According to HSE06+D3, HgN3 (space group P21/c) has an a-axis lattice constant of 3.761 angstrom, a c-axis lattice parameter of 6.273 angstrom, a crystal density of 5.836 g/cm³, a mean distance to the closest neighbouring atom of 1.416 angstrom and a β (conventional cell) of 111.0 degrees. In the lab, it shows a = 3.579 Å (diffraction, on the paper's own axes).
According to PET-MAD-S 1.6 (machine-learned potential), Ag1 La2 Rh3 (space group R-3m) has a ΔEf of -0.55 eV atom⁻¹.